| Formula | Symmetry | Case | observed | Theory | Remark | Result |
|---|---|---|---|---|---|---|
| TiAl2 | Cmmm | (010) surface, 6.0 Å film | - | WC | doubtful: it includes the strain energy of another functional's geometry | surface energy 1.7 J/m2 |
| IrPd$_{2}$NiGe$_{2}$(001) surface | P$\bar{4}$m2 | thickness t = 12.9 Å | - | PBEsol | doubtful: it includes the strain energy of another functional's geometry | surface energy 1.4 J/m2 |
| Cd$_{3}$HgTe$_{4}$(010) surface | Cm | thickness t = 4.6 Å | - | PBEsol | - | mean distance to the nearest neighbour 2.739 Å; distance between the film's outermost nuclei 2.838 Å; shortest distance between two atoms 2.736 Å |
| WSeTe | P6$_{3}$mc | two-dimensional crystal, 2-layer stack | - | HSE06@PBE | doubtful | electron affinity 4.2 eV |
| YAgF4 | R-3m | (11-20) surface, 4.0 Å film | - | PBE | - | mean distance to the nearest neighbour 2.203 Å; distance between the film's outermost nuclei 2.517 Å; shortest distance between two atoms 2.170 Å |
| CoNi$_{3}$Si$_{4}$ | R3 | platinum replacing cobalt (Pt$_{\mathrm{Co}}$), 1/4 substitution | - | PBEsol | - | density of states within about 0.4 eV of the Fermi level 0.328 states/eV per atom |
| Al$_{4}$P$_{3}$As | P$\bar{4}$m2 | neutral arsenic monovacancy (V$_{\mathrm{As}}$), referenced to the elemental phases, 32 atoms per supercell, biaxial ε$_{∥}$ = +1.5% in (001) | - | PET-OMat-S (machine-learned potential) | - | defect formation energy 3.7 eV |
| ZrSiC2 | P63mc | (11-20) surface, 8.2 Å film | - | PBE | - | ionization energy 3.6 eV |
| AuGaTe$_{2}$(11$\bar{2}$0) surface | P3m1 | thickness t = 4.4 Å | - | PBEsol | - | ionization energy 5.2 eV |
| WMoSe$_{4}$ | Pmmn | two-dimensional crystal, 2-layer stack | - | HSE06@PBE | - | electron affinity 3.5 eV |
| Si(111) surface | - | H-passivated thin film, t = 6.3 Å | bulk Si (diamond structure, Fd-3m): band gap = 1.1 eV (0 K) | r2SCAN | - | calculated band gap 1.6 eV |
| CdHgS$_{2}$ | P3m1 | - | - | MACE-MPA-0 (machine-learned potential) | - | volume 27 Å³/atom |
| InN(11$\bar{2}$0) surface | - | thickness t = 7.1 Å | bulk InN (P63mc): band gap = 0.7 eV (photoluminescence) | HSE06+D3(BJ) | - | calculated band gap 1.3 eV |
| θ-Al$_{2}$Cu(100) surface | I4/mcm | thickness t = 11.9 Å | - | LDA | - | surface energy 1.6 J/m2 |
| LiCrSi$_{2}$O$_{6}$ | C2/c | neutral silicon on the chromium site (Si$_{\mathrm{Cr}}$), 40-atom host supercell | - | r²SCAN+rVV10 | - | net spin moment of the cell 10 μB; largest spin moment on one atom 3.059 μB |
| Pt | Fm-3m | (110) surface, 9.7 Å film | Pt (Fm-3m): mean surface energy = 2.28 J/m² (at the melting point) | PBEsol | - | surface energy 2.3 J/m2 |
| Na3As-type Li$_{3}$P(11$\bar{2}$0) surface | - | thickness t = 10.6 Å | - | r2SCAN | - | electron affinity 3.0 eV |
| TaSi$_{3}$C$_{4}$ | P$\bar{4}$3m | - | - | BLYP | doubtful | density of states within about 0.4 eV of the Fermi level 0.392 states/eV per atom |
| lonsdaleite (C) | P6$_{3}$/mmc | (10$\bar{1}$0) surface, H-passivated thin film, t = 17.4 Å | - | r2SCAN | - | electron affinity 0.5 eV |
| FeSbO$_{4}$ | Cmmm | chlorine replacing oxygen (Cl$_{\mathrm{O}}$) (next to 1 Fe and 2 Sb), 1/16 substitution | - | LDA | doubtful | net spin moment of the cell 0.034 μB; largest spin moment on one atom 3.645 μB |
| NiAs-type CrTe | P63/mmc | (10-10) surface, 7.2 Å film | - | MACE-MPA-0 (machine-learned potential) | - | surface energy 0.4 J/m2 |
| MgZnO$_{2}$(010) surface | C2/m | thickness t = 4.5 Å | - | r²SCAN+D3(BJ) | - | ionization energy 4.5 eV |
| MgAu2TiGe2 | R3m | Sb substituting for Ge (10-fold site), 1 in 8 | - | LDA | doubtful | net spin moment of the cell 0.001 μB; largest spin moment on one atom 0.000 μB |
| MgCdAl$_{4}$O$_{8}$ | F$\bar{4}$3m | - | - | MACE-MPA-0+D3(BJ) (machine-learned potential) | - | energy of formation -2.9 eV/atom |